| formula | space group | system | functional | remark | result | measured |
|---|---|---|---|---|---|---|
| ZrSSe | - | sheet, +2% biaxial strain in its plane | GGA-PBE | - | lowest optical phonon frequency at Γ (imaginary shown as negative) 102.1 1/cm | - |
| tetragonal Ag1 Al2 Cu1 S4 | No. 82 | - | GGA-PBEsol | - | electron band mass 0.20 mₑ | - |
| rhombohedral Bi1 Ga1 In2 O6 | No. 146 | - | MACE-MPA-0 (machine-learned potential) | - | lowest optical phonon frequency at Γ (imaginary shown as negative) 101.2 1/cm | - |
| α-Ti | - | P = 12 GPa | r²SCAN | - | atomic volume 15.8 Å^3/atom | Ti (P63/mmc) at ambient pressure: volume 17.66 Å³/atom (diffraction) |
| monoclinic Ge2 S1 Te1 | No. 6 | - | MACE-MPA-0 (machine-learned potential) | - | atomic volume 25.2 Å^3/atom | - |
| MoTe2 | - | sheet | DFT-LDA | - | electron affinity χ 3.91 eV | - |
| trigonal C1 Ge3 | No. 156 | - | GGA-PBEsol | - | DOS near E$_F$ (about ±0.2 eV) 0.143 states/eV per atom | - |
| cubic Hf1 Ir4 Sc1 | No. 216 | lattice parameters set to ScHfCo$_4$ values | GGA-PBEsol | - | DOS near E$_F$ (about ±0.2 eV) 0.514 states/eV per atom | - |
| trigonal Cu1 Ga1 S2 | No. 156 | - | r²SCAN | doubtful: it includes the strain energy of another functional's geometry | heat of formation -0.62 eV/atom | - |
| Al3As2Sb | P3m1 | on the lattice of Al3P2Sb | PET-MAD-S 1.6 (machine-learned potential) | - | second-order elastic constant C$_{44}$ 31.12 GPa; VRH Poisson's ratio 0.315; polycrystalline longitudinal sound velocity 5.519 km/s; transverse sound velocity v$_t$ of the polycrystalline aggregate 2.868 km/s; Debye temperature derived from elastic moduli 334.7 K | - |
| rhombohedral Bi2 Ge1 I2 Sb2 | No. 166 | - | rev-vdW-DF2 | doubtful: differences from other cells or methods may come from unequal k-meshes, smearings or other settings | electron band mass 0.10 mₑ | - |
| CdAgPO4 | Cmcm | -1.5% biaxial strain in the (001) plane | HSE06@PBE | - | computed minimum direct band gap 3.674 eV | - |
| rhombohedral Mg1 O6 Sn2 Zn1 | No. 146 | - | GGA-PBEsol | - | atomic volume 11.4 Å^3/atom | - |
| tetragonal Fe1 Pd1 Zn2 | No. 123 | - | GGA-PBE | - | DOS near E$_F$ (about ±0.2 eV) 0.491 states/eV per atom; mean Fermi velocity ⟨v$_F$⟩ 4.540 10⁵ m/s; spin polarisation of the electronic states near the Fermi level -47.44 %; highest spin magnetic moment among all atomic sites 2.376 μB | - |
| MoCuCo2 | P4/mmm | on the lattice of TaCuCo2 | GGA-PBEsol | - | mean nearest-neighbor separation 2.521 angstrom; Mo-site bond length averaged over the 12 nearest neighbours 2.573 angstrom | - |
| trigonal Al4 In2 N5 Sb1 | No. 156 | +2% biaxial strain parallel to (0001) | r2SCAN+rVV10 | - | DOS near E$_F$ (about ±0.4 eV) 0.111 states/eV per atom | - |
| LuGa2AlO6 | Cm | -1.5% biaxial strain in the (001) plane | PBE+D3(BJ) | - | atomic volume 11.5 Å^3/atom | - |
| SnGeSTe | R3m | +3.38% shear strain between [1-100] and [0001] | HSE06@PBE | - | computed minimum direct band gap 0.457 eV | - |
| cubic Cd1 Se1 | No. 216 | lattice parameters set to CdS values | GGA-PBEsol | - | hole effective mass m$_h$* harmonically averaged over directions 0.164 mₑ | unstrained Cd1 Se1 (P63mc): hole mass 0.6 m_e (density-of-states) |
| polar orthorhombic ZrO$_2$ | - | +3% biaxial (100) strain at constant perpendicular cell length | PBEsol+D3(BJ) | - | average high-frequency dielectric constant 5.556; long-wavelength refractive index n$_∞$ averaged over polarisation directions 2.357 | unstrained ZrO2 (phase not stated): electronic permittivity 4.8 (refractive index squared), refractive index 2.13 |
| tetragonal Ni1 Pt2 Re1 | No. 123 | - | PET-OMat-S (machine-learned potential) | - | atomic volume 14.3 Å^3/atom | - |
| FeNi2Ge | P4/mmm | -1% biaxial strain in the (001) plane | LDA (VWN) | not the ground state | DOS near E$_F$ (about ±0.2 eV) 0.845 states/eV per atom; mean Fermi velocity ⟨v$_F$⟩ 1.758 10⁵ m/s; spin polarisation of the electronic states near the Fermi level -73.14 %; highest spin magnetic moment among all atomic sites 1.899 μB | - |
| GaSb | R-3m | at 2 GPa | PBE+D3 | doubtful: it includes the strain energy of another functional's geometry | H − H$_{WZ}$ 51.36 meV/atom | - |
| orthorhombic Ga1 N4 Sc3 | No. 65 | - | GGA-PBE | - | Debye temperature derived from elastic moduli 749.3 K | - |
| hexagonal C2 Cr4 Sn1 Zn1 | No. 187 | - | SevenNet-l3i5 (machine-learned potential) | - | lowest optical phonon frequency at Γ (imaginary shown as negative) 50.96 1/cm | - |
| Ni4SiHf3 | Pm | - | PET-OMat-S (machine-learned potential) | without LO-TO splitting | highest Γ-point phonon frequency 312 1/cm | - |
| Ge2InSbTe5 | R3m | - | rev-vdW-DF2 | - | atomic volume 30.1 Å^3/atom | - |
| WMoO6 | P4mm | - | MACE-MPA-0 (machine-learned potential) | - | lowest optical phonon frequency at Γ (imaginary shown as negative) -108.9 1/cm | - |
| Al6 S2 Se3 Te1 | - | sheet, lattice parameters set to Ga$_6$TeSe$_3$S$_2$ values | r²SCAN | doubtful | E$_{vac}$ − E$_{VBM}$ 6.05 eV | - |
| hexagonal Cl1 N1 Na2 | No. 187 | - | PET-MAD-S 1.6 (machine-learned potential) | - | heat of formation -1.01 eV/atom | - |
| trigonal Nd2 S2 Te1 | No. 164 | - | r²SCAN | doubtful: the cell isn't fully relaxed | net magnetic moment μ 1.20 μ_B/atom | - |
| tetragonal Bi1 Cl2 F2 Na1 | No. 99 | - | SevenNet-l3i5 (machine-learned potential) | without LO-TO splitting | highest Γ-point phonon frequency 307 1/cm | - |